Computed values

Q: What does r²SCAN+rVV10 give for Cl2OTh [P21/m] (remark: without LO-TO splitting)?
A: The highest zone-center phonon is 504 cm⁻¹.

Q: What does r²SCAN+rVV10 give for AsCaLi [P63/mmc] (remark: without LO-TO splitting)?
A: The highest zone-center phonon is 441 cm⁻¹.

Task: estimate the r2SCAN meta-GGA result for AlInN2 [Pna21] (remark: without LO-TO splitting).
Answer: highest zone-center phonon 736 cm⁻¹

Q: What does r2SCAN meta-GGA give for BeLa2O4 [Pnma] (remark: without LO-TO splitting)?
A: The highest zone-center phonon is 759 cm⁻¹.

In the lab, AgC2KN2 (P-31c) shows a highest zone-centre phonon of 2159 cm⁻¹ (single crystal, 295 K, Raman).
Task: estimate the HSE06 hybrid DFT result for AgC2KN2 [P-31c] (remark: without LO-TO splitting).
Answer: highest zone-center phonon 2249 cm⁻¹

Experimentally, Rb2SiF6 (Fm-3m) has a highest zone-centre phonon of 732 cm⁻¹ (powder, infrared absorption in Nujol mull).
Q: What does r²SCAN+rVV10 give for Rb2SiF6 [Fm-3m] (remark: without LO-TO splitting)?
A: The highest zone-center phonon is 727 cm⁻¹.

Q: What does r²SCAN+rVV10 give for ClISn [Pnma] (remark: without LO-TO splitting)?
A: The highest zone-center phonon is 223 cm⁻¹.

Task: estimate the r2SCAN meta-GGA result for BiRuTe [P21/c] (remark: without LO-TO splitting).
Answer: highest zone-center phonon 244 cm⁻¹

Task: estimate the r²SCAN+rVV10 result for CaNaSb [Pnma] (remark: without LO-TO splitting).
Answer: highest zone-center phonon 219 cm⁻¹

Task: estimate the r²SCAN+rVV10 result for B2F8Mg [P1] (remark: without LO-TO splitting).
Answer: highest zone-center phonon 1243 cm⁻¹

Task: estimate the r2SCAN meta-GGA result for trirutile LiO6TaW (remark: without LO-TO splitting).
Answer: highest zone-center phonon 980 cm⁻¹

Q: What does r²SCAN+rVV10 give for Br7Cs3Sn2 [I4/mmm] (remark: without LO-TO splitting)?
A: The highest zone-center phonon is 149 cm⁻¹.

Task: estimate the r²SCAN+rVV10 result for Br4PdRb2 [P4/mmm] (remark: without LO-TO splitting).
Answer: highest zone-center phonon 246 cm⁻¹

Task: estimate the r2SCAN meta-GGA result for Bi2S2Te [R3m] (remark: without LO-TO splitting).
Answer: highest zone-center phonon 240 cm⁻¹

Task: estimate the r²SCAN+rVV10 result for CF2N2Sr2 [P-3m1] (remark: without LO-TO splitting).
Answer: highest zone-center phonon 2120 cm⁻¹

Task: estimate the r2SCAN meta-GGA result for O6SbSr2Y [Fm-3m] (remark: without LO-TO splitting).
Answer: highest zone-center phonon 819 cm⁻¹

Measurements on O4SSr (Pnma) find a highest zone-centre phonon of 1190 cm⁻¹ (295 K, Raman spectroscopy).
Q: What does HSE06 hybrid DFT give for celestite (O4SSr) (remark: without LO-TO splitting)?
A: The highest zone-center phonon is 1271 cm⁻¹.

Q: What does r2SCAN meta-GGA give for benitoite-type BaGe3O9Ti (remark: without LO-TO splitting)?
A: The highest zone-center phonon is 934 cm⁻¹.

Task: estimate the HSE06 hybrid DFT result for elpasolite Cs2F6KY (remark: without LO-TO splitting).
Answer: highest zone-center phonon 478 cm⁻¹

Q: What does r²SCAN+rVV10 give for AgBr4Ga [I41/a] (remark: without LO-TO splitting)?
A: The highest zone-center phonon is 290 cm⁻¹.

Task: estimate the r2SCAN meta-GGA result for CuK2O4Ta [P4/mmm] (remark: without LO-TO splitting).
Answer: highest zone-center phonon 843 cm⁻¹

Q: What does r²SCAN+rVV10 give for Cu2KNbSe4 [Ama2] (remark: without LO-TO splitting)?
A: The highest zone-center phonon is 333 cm⁻¹.

Task: estimate the r2SCAN meta-GGA result for IO5Pa [P21] (remark: without LO-TO splitting).
Answer: highest zone-center phonon 766 cm⁻¹

Task: estimate the r2SCAN meta-GGA result for BaH6Na2Os [F-43m] (remark: without LO-TO splitting).
Answer: highest zone-center phonon 1957 cm⁻¹

Task: estimate the r²SCAN+rVV10 result for NaAuTe [Cmcm] (remark: without LO-TO splitting).
Answer: highest zone-center phonon 190 cm⁻¹

Task: estimate the r²SCAN+rVV10 result for AsNaSn [P63mc] (remark: without LO-TO splitting).
Answer: highest zone-center phonon 227 cm⁻¹

Task: estimate the r²SCAN+rVV10 result for Al2C4O6 [C2/m] (remark: without LO-TO splitting).
Answer: highest zone-center phonon 1833 cm⁻¹

Q: What does r2SCAN meta-GGA give for HgK2O2 [I4/mmm] (remark: without LO-TO splitting)?
A: The highest zone-center phonon is 621 cm⁻¹.

Task: estimate the r2SCAN meta-GGA result for La2LiO6Sb [P21/c] (remark: without LO-TO splitting).
Answer: highest zone-center phonon 660 cm⁻¹

Task: estimate the r²SCAN+rVV10 result for As2Te2S [P21/c] (remark: without LO-TO splitting).
Answer: highest zone-center phonon 362 cm⁻¹

Task: estimate the r²SCAN+rVV10 result for BLi3N2 [I4/mmm] (remark: without LO-TO splitting).
Answer: highest zone-center phonon 1689 cm⁻¹

Task: estimate the HSE06 hybrid DFT result for MgBe2As2 [P-3m1] (remark: without LO-TO splitting).
Answer: highest zone-center phonon 486 cm⁻¹